{"formula": "SrTiO3", "sg": "R3m, No. 160", "xc": "PET-OMAD-S (machine-learned potential)", "cell volume per atom [Å^3/atom]": 11.8, "experiment": "SrTiO3 (Pm-3m): volume 11.91 Å³/atom (diffraction)"}
{"formula": "W3Mo2Si10", "sg": "Fmmm, No. 69", "xc": "DFT (PBEsol)", "cell volume per atom [Å^3/atom]": 13.3}
{"formula": "Mg2La", "sg": "I41/amd, No. 141", "xc": "r2SCAN meta-GGA", "cell volume per atom [Å^3/atom]": 28.3, "experiment": "Mg2La (Fd-3m): volume 28.49 Å³/atom (295 K, diffraction)"}
{"formula": "HfZr2Sn3N8", "sg": "C2/m, No. 12", "xc": "DFT (PBE)", "cell volume per atom [Å^3/atom]": 13.9}
{"formula": "CsSnI3", "sg": "P4/mbm, No. 127", "xc": "DFT (PBE)", "cell volume per atom [Å^3/atom]": 48.9, "experiment": "CsSnI3 (Pnma): volume 43.59 Å³/atom (300 K, diffraction)"}
{"formula": "C54 TiSi2", "sg": "Fddd", "xc": "PET-MAD-S 1.6 (machine-learned potential)", "cell volume per atom [Å^3/atom]": 13.9, "experiment": "volume 14.14 Å³/atom (diffraction)"}
{"formula": "SnGe", "sg": "Iba2, No. 45", "xc": "PET-OMAD-S (machine-learned potential)", "cell volume per atom [Å^3/atom]": 25.9}
{"formula": "SrMgF4", "sg": "Cmc21, No. 36", "xc": "SevenNet-l3i5 (machine-learned potential)", "cell volume per atom [Å^3/atom]": 14.0, "experiment": "SrMgF4 (P21): volume 13.20 Å³/atom (150 K, diffraction)"}
{"formula": "Sc2AlInO6", "sg": "Cm, No. 8", "xc": "DFT (PBE)", "cell volume per atom [Å^3/atom]": 11.9}
{"formula": "Zn3WN4", "sg": "Pmn21", "xc": "r2SCAN meta-GGA", "cell volume per atom [Å^3/atom]": 12.2}
{"formula": "Pb4TeS3", "sg": "Pm-3m, No. 221", "xc": "DFT-LDA", "cell volume per atom [Å^3/atom]": 26.5}
{"formula": "SnBiSbTe4", "sg": "P21/m, No. 11", "xc": "rev-vdW-DF2", "cell volume per atom [Å^3/atom]": 33.4}
{"formula": "ScInAlGaO6", "sg": "R3", "xc": "DFT (PBEsol)", "cell volume per atom [Å^3/atom]": 10.6}
{"formula": "Sb2STe2", "sg": "P21/m, No. 11", "xc": "PET-MAD-S 1.6 (machine-learned potential)", "cell volume per atom [Å^3/atom]": 32.0}
{"formula": "alpha-MoSi2", "xc": "PET-MAD-S 1.6 (machine-learned potential)", "cell volume per atom [Å^3/atom]": 13.3, "experiment": "volume 13.42 Å³/atom (diffraction)"}
{"formula": "HfMo2TiO8", "sg": "P2/m, No. 10", "xc": "SevenNet-0 (machine-learned potential)", "cell volume per atom [Å^3/atom]": 11.9}